Calculated properties

Task: estimate the LDA result for hexagonal InGaO3 (P63/mmc).
Answer: formation enthalpy -2.04 eV/atom

Q: What does B3LYP give for Tl₃AsS₄ (Pnma) (lattice parameters and atomic positions from r2SCAN+rVV10) (remark: it relaxed far from the starting structure)?
A: The computed minimum direct band gap is 2.65 eV.
Experimentally, it has a band gap of 1.8 eV.

Task: estimate the optB88-vdW result for zinc-blende gallium arsenide (F4̄3m).
Answer: long-wavelength transverse optical (TO) phonon frequency 252 cm-1
Experimentally, GaAs (F-43m) has a zone-centre TO phonon of 269 cm⁻¹ (300 K, Raman).

Q: What does vdW-DF2 give for Ag₂MoI₄O₁₄ (C2/c)?
A: The volume is 16.4 A^3/atom.
In the lab, it shows a volume of 14.80 Å³/atom (293 K, diffraction).

Task: estimate the HSEsol result for L12 TiRh₃.
Answer: formation enthalpy -0.80 eV/atom

Task: estimate the HISS result for CuHg(SeO₃)₂ (P2₁/c) (based on the r2SCAN crystal structure).
Answer: computed band-gap energy 4.75 eV

Task: estimate the BEEF-vdW result for Ti₄O₇ (tetratitanium heptoxide) (P1̄).
Answer: volume 10.9 A^3/atom
Measurements on it find a volume of 10.59 Å³/atom (diffraction).

Task: estimate the r2SCAN0 result for orthorhombic VIr.
Answer: volume 13.6 A^3/atom
Measurements on it find a volume of 13.67 Å³/atom (diffraction).

Task: estimate the r2SCAN+D3 result for BaTm₂CuO₅ (Pnma).
Answer: a 11.970 Å, lattice constant b 5.577 Å and unit cell dimension c 7.009 Å
Measurements on it find a = 12.101, b = 5.628, c = 7.079 Å (diffraction, on the paper's own axes).

Q: What does PBE0 give for B3 beryllium selenide?
A: The volume is 17.1 A^3/atom.

Task: estimate the rev-vdW-DF2 result for CsSc(SeO3)2 (Pnma).
Answer: volume 17.1 A^3/atom
Experiment gives it a volume of 17.12 Å³/atom (298 K, diffraction).

Task: estimate the r2SCAN-L result for Th₂Se₅ (Pbcn).
Answer: a 8.037 Å, lattice constant b 10.726 Å and unit cell dimension c 8.044 Å
Experimentally, Th2Se5 (Pbcn) has a = 7.922, b = 10.716, c = 7.938 Å (diffraction, on the paper's own axes).

Task: estimate the revPBE result for HgSb₄S₈ (C2/c) (remark: it relaxed far from the starting structure).
Answer: electronic dielectric constant 5.12
Experimentally, HgSb4S8 (C2/c) has an electronic permittivity of 7 (livingstonite, 295 K).

Task: estimate the G0W0 from r2SCAN result for CsDyZnTe₃ (Cmcm) (lattice parameters and atomic positions from r2SCAN+rVV10) (remark: 4f levels left out).
Answer: computed minimum direct band gap 2.71 eV
Experimentally, it has a band gap of 2.12 eV (orthorhombic, approximate).

Task: estimate the PBE0 result for thenardite (sodium sulphate).
Answer: electronic dielectric constant 2.12

Q: What does AM05 give for NaSc(SeO₃)₂ (Pnma)?
A: The volume is 14.7 A^3/atom.
Measurements on it find a volume of 14.24 Å³/atom (298 K, diffraction).

Q: What does revPBE+D3 give for PbFeO(BO₃) (Pnma) (remark: D3 may have made this false)?
A: The formation enthalpy is -1.59 eV/atom.

Task: estimate the rev-vdW-DF2 result for L12 Mn₃Ir.
Answer: net magnetic moment μ 0.33 μB per atom

Q: What does HSE06 give for tetragonal scheelite BVO (I4₁/a)?
A: The computed minimum direct band gap is 3.49 eV.

Task: estimate the revPBE+D3 result for NbSe₃ (niobium triselenide) (P2₁/m).
Answer: bulk modulus B0 63 GPa

Q: What does HSE06 give for Cs₃Nb₂AsSe₁₁ (Cc)?
A: The formation enthalpy is -0.86 eV/atom.

Task: estimate the rev-vdW-DF2 result for bcc barium.
Answer: volume 59.2 A^3/atom
In experiments on it, the volume is 62.50 Å³/atom (5 K, diffraction).

Task: estimate the optB88-vdW result for CsSmCdSe₃ (Cmcm).
Answer: volume 32.3 A^3/atom
Measurements on CsSmCdSe3 (Cmcm) find a volume of 31.66 Å³/atom (153 K, diffraction).

Task: estimate the r²SCAN result for Ca₅(PO₄)₃F (calcium fluoride phosphate) (P6₃/m).
Answer: elastic modulus C44 36.2 GPa and elastic modulus C66 52.1 GPa
As measured, Ca5(PO4)3F (P63/m) has a C44 of 44.3 GPa (fluorapatite, 298 K) and a C66 of 49.5 GPa (fluorapatite, single crystal, 298 K, natural crystal, ultrasonic pulse superposition).